DFT results

In the lab, SrO2 (I4/mmm) shows a volume of 13.76 Å³/atom (diffraction). SrO2 (space group Cmcm) was studied in r2SCAN meta-GGA, where its volume equals 17.4 Å³ per atom.

Within AM05, rhombohedral AsB5N2P2 (space group R3m, rhombohedral) is found to have a volume of 9.8 Å³ per atom.